DFT results

When MgCdSi2As4 (space group I-4) is calculated with DFT-PBEsol, the lowest ω_opt(Γ) (< 0 if imaginary) is 54.83 cm^-1.

We ran SevenNet-0 (machine-learned potential) on La2Al3LuO9 (space group P3m1) and found that its ΔEf is -2.82 eV/atom.

We ran DFT-HSE06 on TiSi2O6 (space group C2) (+3.6% shear strain between [001] and [010]) and found that its computed minimum direct band gap is 6.157 eV.

When ilmenite CdTiO3 (at 8 GPa) is calculated with PET-OMAD-S (machine-learned potential), the volume is 11.2 Å³/atom. Measurements on CdTiO3 (R-3) at ambient pressure find a volume of 11.85 Å³/atom (diffraction).

We ran PET-OMat-S (machine-learned potential) on Pd2Cu13 (space group P-1) and found that its volume is 12.3 Å³/atom.

We ran TM on Ta4AuC2As (space group P-6m2) and found that its computed E_gap is 0.00 eV.

When Li2MgNi3H9 (space group P-3m1) (+3% biaxial strain in the (0001) plane) is calculated with TM, the electronic DOS in a window of about ±0.4 eV centered on the Fermi energy is 0.147 states/eV per atom.

When AuNiCo6In4 (space group P3m1) is calculated with DFT-r2SCAN, the ΔEf is 0.15 eV/atom.

When BaSrAg2Sb2 (space group P-3m1) is calculated with HSEsol, the computed minimum direct band gap is 0.889 eV.

We ran vdW-DF-C09 on TiCoPtAl (space group Pmma) (+1.5% uniaxial strain along [010]) and found that its electronic DOS in a window of about ±0.2 eV centered on the Fermi energy is 0.713 states/eV per atom.

When Cs2K2HfS4 (space group C222) is calculated with DFT-r2SCAN, the volume is 45.0 Å³/atom.

When CaGa2 (space group R-3m) is calculated with AM05 (remark: doubtful: it includes the strain energy of another functional's geometry), the ΔEf is -0.19 eV/atom. As measured, CaGa2 (P63/mmc) has a formation enthalpy of -116 kJ/mol (give or take 0.05, at 298 K, by liquid-gallium solution calorimetry).